At the r2SCAN+SOC level, V4Nb in R-3m, #166 (at 12 GPa) shows a volume of 13.4 Å³/atom.

According to r²SCAN, MgPb5SSe5 in P2/m (+4.5% biaxial strain in the (001) plane) has a volume of 28.8 Å³/atom.

At the PET-OMat-S (machine-learned potential) level, Si3Ge2Sn in P3m1, #156 (uniaxially strained by -1.6% along [0001]) shows a volume of 23.5 Å³/atom.

According to PET-OMAD-S (machine-learned potential), Ca4TeSeF4 in Cmmm, #65 ((001) biaxial strain, ε = +1%) has a volume of 18.2 Å³/atom.

According to WC, TiSiC2 in R3m (at 1.5 GPa) has a volume of 11.7 Å³/atom.

At the r2SCAN+D3(BJ) level, BCl3 in P63/m (at 1 GPa) shows a volume of 23.1 Å³/atom. Experiment gives BCl3 (P63/m) at ambient pressure a volume of 26.21 Å³/atom (diffraction).

According to HSE06+D3(BJ), TiAs2O6H2 in P-3, #147 has a volume of 11.7 Å³/atom.

At the HSE06 level, La2Ni2AlSi in P4mm, #99 shows a volume of 21.0 Å³/atom.

At the r2SCAN+SOC level, Pb4GeSn3 in Amm2 shows a volume of 36.9 Å³/atom.

According to revPBE0, In4AlAs5 in Imm2, #44 has a volume of 27.6 Å³/atom.

At the PBEsol level, LaScCN2O2 in P3m1, #156 shows a volume of 13.9 Å³/atom.

At the r²SCAN level, Li2CoSnO4 in P2/m, #10 shows a volume of 9.9 Å³/atom.